Computed values

## CaO (quicklime)
r2SCAN+D4 results
longitudinal elastic wave velocity: 8.22 km s⁻¹
transverse elastic wave velocity: 4.95 km s⁻¹
θ<sub>D</sub>: 681 K
expt.: longitudinal speed of sound = 7.945 km/s (lime, polycrystal, 298 K, 98% dense, ultrasonic interferometry), transverse speed of sound = 4.812 km/s (lime, polycrystal, 298 K, 98% dense, ultrasonic interferometry), Debye temperature = 673 K (298 K, from elastic constants, sound velocities)

## AlB2-type CrB2 (space group P6/mmm)
PBE results
site-resolved spin magnetic moment of Cr: 1.19 Bohr magnetons
expt.: ordered moment = 0.5 μB (hexagonal C32 (AlB2-type), single crystal, for Cr, neutron scattering)

## orthorhombic germanium selenide, based on the r²SCAN-rVV10 crystal structure
evGW0 results
computed bandgap: 1.6 eV
expt.: band gap = 1.0 eV (single crystal, optical absorption)

## livingstonite HgSb<sub>4</sub>S<sub>8</sub>
r2SCAN+D3 results
average volume per atom: 24 Å³ per atom
expt.: volume = 24.06 Å³/atom (diffraction)

## zinc blende copper iodide
LAK results
average volume per atom: 29 Å³ per atom
expt.: volume = 29.08 Å³/atom (diffraction)

## Sn<sub>2</sub>P<sub>2</sub>Se<sub>6</sub> (tin selenohypodiphosphate) (space group P2<sub>1</sub>/c, #14)
LAK results
remark: it relaxed far from the starting structure
average volume per atom: 29 Å³ per atom
expt.: volume = 25.25 Å³/atom (diffraction)

## Sc5Si3 (space group P63/mcm)
PBE0 results
lattice parameter along the a axis: 7.865 Å
lattice parameter c: 5.815 Å
expt.: a = 7.861, c = 5.812 Å (Mn5Si3 type)

## orthorhombic perovskite strontium plumbate
vdW-DF2 results
E<sub>f</sub>: -2.0 eV atom⁻¹
expt.: formation enthalpy = -949.4 kJ/mol (powder, 298.15 K, isoperibol solution calorimetry in 6M HCl)

## matlockite-type barium chloride fluoride
RPBE results
average volume per atom: 26 Å³ per atom
expt.: volume = 23.25 Å³/atom (diffraction)

## Sc2Co (space group I4/mcm)
optB86b-vdW results
site-resolved spin magnetic moment of Sc: 0.00 Bohr magnetons
site-resolved spin magnetic moment of Co: 0.00 Bohr magnetons

## hcp Co (space group P63/mmc)
revTPSS results
magnetization M: 1.6 μ_B/atom
expt.: saturation moment per atom = 1.71 μB (hexagonal, low temperature)

## fluorite cadmium fluoride (space group Fm-3m, #225)
r2SCAN0 results
remark: of the electrons alone, at long wavelengths
index of refraction (n): 1.56
birefringence: 0.000
expt.: refractive index = 1.56 (C1 (fluorite), at 589 nm)